crystal & symmetry & system & method & volume [Å³/atom] & experiment \\
\hline
As3Ca7O2 & I4/mmm & - & MACE-MPA-0 (machine-learned potential) & 22.3 & - \\
As4BaCaCd4 & Cmmm & - & PBEsol+D3 & 23.7 & - \\
As2NbP2Ta & Pm & - & PBEsol & 16.6 & - \\
diiron boride & I4/mcm & -1.2% biaxial strain in the (001) plane & SevenNet-0 (machine-learned potential) & 8.9 & unstrained Fe2B (I4/mcm): volume = 9.24 Å³/atom (diffraction) \\
CsCaBiBr6 & P-31c & - & r2SCAN & 43.3 & - \\
AsCu3S4 & P-43m & -0.8% biaxial strain in the (001) plane & BEEF-vdW & 19.1 & unstrained AsCu3S4 (Pmn21): volume = 18.37 Å³/atom (diffraction) \\
tungsten hexachloride & P-31m & - & PET-OMat-S+D3(BJ) (machine-learned potential) & 25.9 & WCl6 (R-3): volume = 25.50 Å³/atom (diffraction) \\
silicon phosphide & Pnnm & at 8 GPa & r2SCAN+SOC & 16.2 & SiP (Cmc21) at ambient pressure: volume = 20.64 Å³/atom (293 K, diffraction) \\
SbSe2 & C2/m & - & r2SCAN+D3(BJ) & 28.2 & - \\
Ba2HgSbBi & Cmc21 & -0.75% biaxial strain in the (001) plane & SevenNet-l3i5 (machine-learned potential) & 40.7 & - \\
In4LaRh2Y & C2/m & at 3 GPa & optPBE-vdW & 22.3 & - \\
PdNiInSn & P4mm & -2.4% uniaxial strain along [001] & PET-MAD-S 1.6 (machine-learned potential) & 17.5 & - \\
V5Nb3 & P4/mmm & - & r2SCAN & 15.1 & - \\
SeTe2Zn3 & C222 & - & PBEsol & 23.4 & - \\
Cd3MgTe4 & Pm-3m & - & PET-OMat-S (machine-learned potential) & 28.4 & - \\
K3NiO2 & P42/mnm & -3% biaxial strain in the (110) plane & PBEsol & 19.9 & unstrained K3NiO2 (P41212): volume = 21.34 Å³/atom (diffraction) \\
HfPtS4 & C2/m & - & vdW-DF-cx & 20.0 & - \\
As2O2Te & I4/mmm & - & r2SCAN & 15.9 & - \\
C2CoLa & P4/nmm & - & PBEsol & 12.6 & - \\
Cu2CoSnS4 & Fmm2 & - & PET-OMat-S (machine-learned potential) & 19.8 & Cu2CoSnS4 (I-42m): volume = 19.63 Å³/atom (diffraction) \\
Co5Si6 & Immm & - & PBEsol & 10.9 & - \\
Co5MnTl6 & Cmmm & +2% biaxial strain in the (001) plane & PBEsol & 16.4 & - \\
BeMg2Se4Sn & C2/m & - & PET-OMat-S+D3(BJ) (machine-learned potential) & 20.3 & - \\
AgAl2CuTe4 & P1 & +1% biaxial strain in the (001) plane & HSE06 & 29.7 & - \\
O6PdPt2Sr & Cmmm & - & PBEsol & 12.2 & - \\
PbV & P213 & - & BEEF-vdW & 19.9 & - \\
Pt8Sn & I4/mmm & - & SevenNet-l3i5 (machine-learned potential) & 16.3 & - \\
Al2Ba3Ge2 & Immm & - & LDA & 29.7 & - \\
CdHgS2 & Pna21 & -1.5% biaxial strain in the (001) plane & PET-OMat-S (machine-learned potential) & 26.1 & - \\
Al5As4Ga3P4 & Cm & - & PBEsol & 22.0 & - \\
Ni2InSn3 & Pn-3m & - & PBEsol & 19.5 & - \\
rubidium tetrafluoroaurate & P4/mmm & - & PBEsol & 19.2 & RbAuF4 (I4/mcm): volume = 18.86 Å³/atom (diffraction) \\